Compound	Symmetry	System	Theory	Remark	Result	observed
Ba4HfTiZr2O12	I4/mmm	-	DFT-r2SCAN	-	density 6.707 g/cm³; mean distance to the nearest neighbour 2.211 Å; lattice constant a 5.865 Å; lattice constant c 16.55 Å; mean distance from Hf to its 6 nearest neighbours 2.095 Å; mean distance from Ti to its 6 nearest neighbours 2.011 Å	-
ZrTi2	P-6m2	-	r2SCAN+rVV10	-	density of states within about 0.2 eV of the Fermi level 1.033 states/eV per atom; mean Fermi velocity 2.396 10⁵ m/s	-
Cu2Sb-type MnAlGe	P4/nmm	(100) surface, 3.9 Å film	DFT-PBEsol	-	net moment 1.00 μB/atom	-
PtSeTe	P-3m1	-	DFT-r2SCAN	doubtful: it includes the strain energy of another functional's geometry	energy of formation -0.39 eV/atom	-
tungsten mononitride	P6_3/mmc	neutral W vacancy (V_{W}), 36 atoms/cell	DFT-PBEsol	-	density of states within about 0.4 eV of the Fermi level 0.413 states/eV per atom	-
(010) Pb2SSe surface	C2/m	slab thickness = 6.3 Å	DFT-PBEsol	-	work function 4.09 eV	-
Hf3Zr2N5	R-3m	neutral Hf vacancy (site 1 of 2), 40-atom cell, from the pure elements	r2SCAN+rVV10	doubtful: it includes the strain energy of another functional's geometry	defect formation energy 2.84 eV	-
WC	Cmcm	(001) surface, 8.9 Å film	DFT-PBEsol	-	mean distance to the nearest neighbour 2.047 Å; distance between the film's outermost nuclei 7.405 Å; shortest distance between two atoms 1.985 Å	-
stolzite (PWO)	-	(001) slab, slab thickness = 9.0 Å	PBE0@PBE	-	computed band gap 5.08 eV	bulk PbWO4 (I41/a): optical gap 4.2 eV (room-temperature reflectance maximum)
(11-20) Pb3C2Ge surface	P3m1	slab thickness = 7.8 Å	MACE-MPA-0 (machine-learned potential)	-	surface energy 0.44 J/m2	-
BaFeNiAl9	P-6m2	neutral Fe-on-Al antisite (Fe_{Al}) (next to 8 Al and 2 Fe), 24 atoms/cell	DFT-PBEsol	-	density of states within about 0.4 eV of the Fermi level 0.396 states/eV per atom; spin polarisation near the Fermi level -18.38 %; net spin moment of the cell 3.299 μB; largest spin moment on one atom 2.456 μB	-
IrMoO5	Amm2	-	revPBE	-	density of states within about 0.2 eV of the Fermi level 0.288 states/eV per atom	-
HgSnNP	P3m1	-	PET-MAD-S 1.6 (machine-learned potential)	without LO-TO splitting	top optical phonon 592 cm-1	-
CdZnSSe	R3m	neutral Zn-on-Cd antisite (Zn_{Cd}), 28 atoms/cell	HSEsol	-	computed widest gap near the Fermi level 2.259 eV; computed gap between filled and empty levels 2.259 eV	Cd0.5Zn0.5S0.5Se0.5 (wurtzite, P63mc): band gap 2.45 eV (film, 300 K, optical transmission)
CuAg3Br4	P-43m	-	r2SCAN+D4	-	hole mass (harmonic mean over directions) 0.809 m_e; shear modulus (Hill average) 1.69 GPa; Young's modulus (Hill average) 5.01 GPa; highest zone-centre vibration of the computed cell 153.9 cm⁻¹; energy of mixing from AgBr and CuBr in the F-43m structure 2.057 meV/atom; Poisson's ratio (Hill average) 0.478	-
Ga2TeSe	R3m	sheet, 1 layer	r2SCAN+D3(BJ)	-	computed band gap 1.72 eV	GaTe0.5Se0.5 (alloy, monoclinic, C2/m): band gap 1.8 eV (nanostructure, photoluminescence)